Calculated properties

| formula | symmetry | system | observed | functional | atomic volume [Å³/atom] |
|---|---|---|---|---|---|
| Cl₆W | Im3̄m, No. 229 | under biaxial strain of -0.5% in the (001) plane | unstrained Cl6W (R-3): volume = 25.50 Å³/atom (diffraction) | LDA | 30.9 |